DFT results

monoclinic BaAs2P (No. 12) by DFT (PBEsol) -> mean atomic volume 26 A^3/atom
beta-TaNO (No. 14) by DFT (r2SCAN) -> mean atomic volume 11 A^3/atom; vs experiment: volume 10.76 Å³/atom (diffraction)
CuY2ScN (P4/mmm) by PET-OMAD-S (machine-learned potential) -> mean atomic volume 19 A^3/atom
In2GaN3 (P-3m1), -1.5% uniaxial strain along [0001] by DFT (LDA) -> mean atomic volume 11 A^3/atom